crystal; symmetry; expt.; method; volume per atom [A^3/atom]
La2AcIn; #123; -; r²SCAN+rVV10; 33.7
LuAgPb; F-43m; -; r2SCAN; 25.2
Zn2H3(BF4); #5; -; HSE06+D3; 12.4
pyrite copper ditelluride; -; -; r2SCAN; 24.4
ZrReSi; P-62m; -; PBE; 16.2
TaNb2MoCo2; #42; -; r2SCAN; 15.0
Ca6SiN2Se; #123; -; HSE06; 21.7
potassium difluorodioxoiodate; #4; KIO2F2 (Pca21): volume = 17.53 Å³/atom (diffraction); r²SCAN+rVV10; 16.6
LaMg2P2; #164; -; PBE; 22.4
Li2La3I5; #164; -; r²SCAN+rVV10; 30.0
Sr2H2IBr; #11; -; r²SCAN+rVV10; 23.5
elpasolite-type K2NaGaF6; #225; -; r²SCAN+rVV10; 13.6
Cs2PdI4; #123; -; r²SCAN+rVV10; 49.0
LiCaAl4; #216; -; r2SCAN; 19.9
Hf3N2Cl2; #160; -; r²SCAN+rVV10; 15.3
TmAg2Zn; #225; -; r2SCAN; 18.8